Calculations on monoclinic FeC2O4·2H2O with r2SCAN+U+rVV10 yield a gap slope with pressure of -78.4 meV/GPa, a calculated gap slope with log volume of 1.59 eV, a calculated least direct gap slope with log volume of 1.59 eV, a log moment slope with log volume of 0.01 and a hydrostatic bulk modulus of 20.3 GPa. With r2SCAN, we obtain for Y8IrCu2 (C2/m, no. 12) a calculated band gap with spin-orbit coupling of 0.00 eV. Experimentally, Na3Bi (P63/mmc) has a band gap of 0.3 eV (film, 2 layers, 5 K, scanning tunnelling spectroscopy). Calculations on hexagonal Na3Bi (P6_3/mmc, no. 194) with r2SCAN + spin-orbit coupling yield a r2SCAN gap with the coupling of 0.00 eV. Calculations on PtCu15Au4 (P4/mmm, no. 123) with r2SCAN yield an interband ε2 (3 eV) of 7.9 and an interband ε2 (5 eV) of 5.1. With r2SCAN shifted to the HSE06 gap + spin-orbit coupling, we obtain for GePoO4 (I4_1/amd, no. 141) a refractive index at 589 nm (across c) of 2.39 and a refractive index at 589 nm (along c) of 2.42. Calculations on Cd(SH)2 (P-1, no. 2) with r2SCAN yield a r2SCAN gap without the coupling of 2.84 eV. With r2SCAN, we obtain for Hf2Ta2AlC3 (P63/mmc) a bulk modulus of 219 GPa. Calculations on GeSe (Cmcm, no. 63) with r2SCAN + spin-orbit coupling yield a valence spin splitting of 0.00 meV, a valence spin splitting coefficient α of 0.00 eV Å, a conduction spin splitting of 0.00 meV and a conduction spin splitting coefficient α of 0.00 eV Å. Calculations on 6H-CsNiF3 with HSE06 yield a calculated band gap of 5.89 eV. With r2SCAN, we obtain for SnP3 (R-3m) a plasma frequency of 3.68 eV, a rms Fermi velocity of 7.22 ×10⁵ m/s, a resistivity times mean free path of 27.3 ×10⁻¹⁶ Ω m², a lowest plasma frequency of 3.19 eV, a highest plasma frequency of 4.50 eV and a resistivity times mean free path along best axis of 19.6 ×10⁻¹⁶ Ω m². Calculations on Y2Zn2Al3 (Cmcm, no. 63) with r2SCAN yield a volume of 20.2 Å³ per atom. With r2SCAN, we obtain for Nb4BC2 (Cmcm) a volume of 12.6 Å³ per atom. With r2SCAN+rVV10, we obtain for Zr2BBr2 (R-3m) an absorption of a small sphere in water (400 to 700 nm) of 14 μm²/μm³ and an absorption of a small sphere in water (700 to 1350 nm) of 12 μm²/μm³. Calculations on LiNbF6 (R-3, no. 148) with r2SCAN yield an elastic constant (C15) of 0.1 GPa. With HSE06, we obtain for CuFeSe4 (P2_1/c, no. 14) a calculated band gap of 0.00 eV. Experiment gives BN (zinc blende, F-43m) a longitudinal speed of sound of 16420 m/s (average calculated from measured elastic moduli) and a transverse speed of sound of 11200 m/s (orientational average, inelastic X-ray scattering). Experiment gives BN (zincblende, F-43m) a Debye temperature of 1700 K (derived from infrared spectrum, infrared spectroscopy). Calculations on BN (P-6m2, no. 187) with r2SCAN+rVV10 yield a bulk over shear modulus of 1.44, a longitudinal sound speed of 11.0 km/s, a transverse sound speed of 6.58 km/s, a mean sound speed of 7.28 km/s, a Debye temperature of 1049 K and a minimum lattice thermal conductivity of 3.1 W/(m K).